Eu2Zn2As3 (C2/m): calculated and measured properties

Volume. Calculations give 23.02 Å³/atom with PBE, 23.91 Å³/atom with PBE+U, 22.37 Å³/atom with r²SCAN+rVV10 and 22.78 Å³/atom with r²SCAN. Experiment gives 23.24 Å³/atom (173 K, diffraction).